Zr5Pt3 [P6_3/mcm] | r²SCAN | shear modulus μ: 43 GPa | Young's modulus: 117 GPa
cubic perovskite BaNbO3 [Pm-3m] | PBEsol+DMFT at 600 K | magnetic-ion contribution to the states at the poorer edge of the DMFT gap (0 if there is no gap or a wide band sets it): 0.00 %
Hf2MoO6 [P-1], double counting: fixed, bands: pbesol, kelvin: 600 | PBEsol+DMFT at 600 K with a fixed double counting | magnetic-ion contribution to the states at the poorer edge of the DMFT gap (0 if there is no gap or a wide band sets it): 74 %
Sr4Sn3O10 [Cmce] | r2SCANh | enthalpy of formation: -2.40 eV/atom
SiS (silicon monosulfide) [Pnma] | r2SCAN+rVV10 | bulk modulus B_0: 30 GPa
double perovskite Ba2ScNbO6 | r2SCAN, under hydrostatic pressure | B (hydrostatic compression): 160.3 GPa
K2V3Te6 [C2/m] | r2SCAN+rVV10 (remark: the magnetic order is undecided) | maximum local moment m_max: 2.01 Bohr magnetons | magnetic polarization J: 0.19 T | abs((N_↑ − N_↓)/(N_↑ + N_↓)) at E_F: 69 % | ferromagnetic stabilization energy relative to the lowest competing magnetic order: 1 meV per magnetic atom
NiIn5 [Pmma] | r²SCAN | enthalpy of formation: -0.07 eV/atom
CuHgTe2 [I-42d], (102) surface | r2SCAN+rVV10 | surface energy per unit area: 0.44 J m⁻²
Nb3GaSi [Cmmm] | r²SCAN | shear modulus μ: 116 GPa | Young's modulus: 289 GPa
YZnGe [P6_3/mmc] | r²SCAN | volume: 20.1 Å³/atom
SrRu3O9 [P2_1/m] | r²SCAN | magnetization M: 0.00 μB/atom
MnAl3 [P42/mnm] | r²SCAN | bulk modulus B_0: 93 GPa
RbLi2FeO3 [Cmcm] | r2SCAN+U | calculated E_g: 3.24 eV
SrAlIO6 [P-31c], (10-12) facet | r²SCAN (remark: may be polar) | surface energy per unit area: 1.24 J m⁻²
Fe5SiB2 [I4/mcm], (001) facet | r²SCAN | surface energy per unit area: 2.30 J m⁻²
alpha-beryllium hydride [Ibam] | r²SCAN | magnetization M: 0.00 μB/atom
CaMn3Al9 [C2/m] | r²SCAN | density: 3.57 g/cm3 | energy relative to competing phases: 3 meV atom⁻¹ | E_coh per atom: 3.66 eV/atom | total DOS at the Fermi energy: 0.39 per eV per atom
Sr5Cr3F19 [P1], (110) facet | r²SCAN (remark: may be polar) | surface energy per unit area: 0.64 J m⁻²
MgOsO4 [Cmmm] | r²SCAN | shear modulus μ: 86 GPa | Young's modulus: 221 GPa
Ti4H9 [I4/mmm] | the RPA on formation and cohesion (on r2SCAN's orbitals) (remark: from hcp Ti) | compound formation energy from RPA total energies: -0.36 eV/atom
NaCaPO4 [Cmcm] | r²SCAN | shear modulus μ: 45 GPa | Young's modulus: 116 GPa
POBr2F [P21/c], (110) surface | r2SCAN+rVV10 | surface energy per unit area: 0.12 J m⁻²
LiSrAs [Pnma] | HSE06 | calculated E_g: 1.71 eV
CaCu5-type LaNi5 [P6/mmm], (21-30) surface | r²SCAN | surface energy per unit area: 1.91 J m⁻²
AgAlS2 (silver aluminum sulfide) [P3m1] | HSE06 | calculated E_g: 2.85 eV; vs experiment: AgAlS2 (I-42d): band gap 3.13 eV (single crystal, room-temperature gap)
TiSb (titanium monoantimonide) [P6_3/mmc] | r²SCAN | bulk modulus B_0: 86 GPa
BaCdPF [P4/nmm] | r²SCAN | density: 5.53 g/cm3 | energy relative to competing phases: -8 meV atom⁻¹ | E_coh per atom: 3.89 eV/atom
Ca3SiBr2 [Immm] | r2SCAN+rVV10 | bulk modulus B_0: 32 GPa
BiInS2 [P2_1/m] | HSE06 | volume: 26.9 Å³/atom
Co2WAl [Fm-3m] | the RPA on formation and cohesion (on r2SCAN's orbitals) | RPA cohesive energy: 5.10 eV/atom
TiNiAs [Pnma] | r2SCAN+rVV10 | density: 7.46 g/cm3 | energy relative to competing phases: -47 meV atom⁻¹ | E_coh per atom: 5.14 eV/atom | total DOS at the Fermi energy: 0.65 per eV per atom